Computed values

According to hybrid DFT (HSE06), GaPSe2S2 (space group P222) has a theoretical bandgap of 2.57 eV.
At the hybrid DFT (HSE06) level, calcium bismuth telluride (CaBi2Te4) (space group R-3m) shows a theoretical bandgap of 1.25 eV.
Experimentally, Ba0.25Sr0.75TiO3 (alloy, Pm-3m) has a band gap of 3.4 eV (film, UV-vis spectrophotometry). According to r²SCANh, BaSr3Ti4O12 (space group I4mm) has a theoretical bandgap of 3.11 eV.
At the DFT-PBEsol level, Sc6GeSe5 (space group C2/m) shows a theoretical bandgap of 0.00 eV.
At the hybrid DFT (HSE06) level, potassium silver zirconium telluride (KAgZrTe3) (space group P2_1/m) shows a theoretical bandgap of 0.58 eV.
At the TASK level, magnesium gallium tin nitride (MgGa2SnN4) (space group Pc) shows a theoretical bandgap of 2.41 eV.
At the DD-RSH-CAM with spin-orbit coupling level, rubidium copper tantalum telluride (RbCu2TaTe4) (space group Ama2) shows a theoretical bandgap of 2.14 eV.
At the hybrid DFT (HSE06) level, MnC6H2O4N2·2H2O (space group P-1) shows a theoretical bandgap of 2.42 eV.
According to QSGW, SnPbTeSe (space group R3m) has a theoretical bandgap of 0.47 eV.
According to DD-r²SCANH with spin-orbit coupling, indium niobium oxide (InNb3O9) (space group P2_1) has a theoretical bandgap of 4.83 eV.
As measured, AgCrSe2 (R3m) has a band gap of 0.5 eV (ordered layered phase, single crystal, optical conductivity from reflectivity). According to hybrid DFT (HSE06), silver chromium selenide (AgCrSe2) (space group R3m) has a theoretical bandgap of 1.25 eV.
At the hybrid DFT (HSE06) level, kesterite SnBeCu2Se4 shows a theoretical bandgap of 1.30 eV.
At the hybrid DFT (HSE06) level, columbite Ta2CdO6 shows a theoretical bandgap of 4.27 eV.
Experiment gives CaGa2S4 (orthorhombic, Fddd) a band gap of 4.2 eV. According to hybrid DFT (HSE06), CaGa2S4 (space group Cccm) has a theoretical bandgap of 3.75 eV.
Experimentally, Y1.5In0.5O3 (alloy, Ia-3) has a band gap of 4.7 eV (film, UV-vis transmission). At the HSEsol level, yttrium indium oxide (Y3InO6) (space group R-3) shows a theoretical bandgap of 5.23 eV.
At the hybrid DFT (HSE06) level, CaTeO4 (space group Pbcn) shows a theoretical bandgap of 4.49 eV.
According to hybrid DFT (HSE06), La2N2S (space group C2/m) has a theoretical bandgap of 0.53 eV.
At the DFT (r2SCAN) level, yttrium palladium phosphide (Y3Pd20P6) (space group Fm-3m) shows a theoretical bandgap of 0.00 eV.
According to hybrid DFT (HSE06), KGdTe2 (space group R-3m) has a theoretical bandgap of 2.00 eV.
At the hybrid DFT (HSE06) level, sodium gadolinium titanium oxide (NaGdTi2O6) (space group Pmn2_1) shows a theoretical bandgap of 3.99 eV.
As measured, SnTe (NaCl type, Fm-3m) has a band gap of 0.18 eV (300 K). According to rev-vdW-DF2, tin telluride (SnTe) (space group Pnma) has a theoretical bandgap of 0.00 eV.
According to HSE06 with spin-orbit coupling, SrN6 (space group Fddd) has a theoretical bandgap of 4.97 eV.
At the HSEsol level, Cd2Ca2TeSe3 (space group C2) shows a theoretical bandgap of 2.66 eV.
At the r²SCANh level, Ruddlesden–Popper Zr2Ba3O7 shows a theoretical bandgap of 4.57 eV.
According to hybrid DFT (HSE06), MnCu2SiS4 (space group I-4) has a theoretical bandgap of 2.78 eV.
At the DFT (r2SCAN) level, CdCu2GeTeS3 (space group Cm) shows a theoretical bandgap of 0.50 eV.
In the lab, Sr2CaWO6 (double perovskite, P21/c) shows a band gap of 3.51 eV (powder, optical gap quoted from earlier work). At the r²SCANh level, strontium calcium tungsten oxide (Sr2CaWO6) (space group Pmmn) shows a theoretical bandgap of 4.15 eV.
According to DFT (r2SCAN), manganese carbide (Mn5C2) (space group C2/c) (without spin polarization) has a theoretical bandgap of 0.00 eV.
At the hybrid DFT (HSE06) level, Sn2Sb2Te4S (space group P-3m1) shows a theoretical bandgap of 0.34 eV.
According to TASK, scandium indium sulfide (ScInS3) (space group R3c) has a theoretical bandgap of 2.73 eV.
At the DFT (r2SCAN) level, ZnCaSi3O8 (space group P-1) shows a theoretical bandgap of 4.83 eV.
Experimentally, BeAl2O4 (Pnma) has a band gap of 9.0 eV (single crystal, 300 K, estimate from VUV reflection and luminescence excitation spectra). According to hybrid DFT (HSE06), BeAl2O4 (space group Pnma) has a theoretical bandgap of 8.34 eV.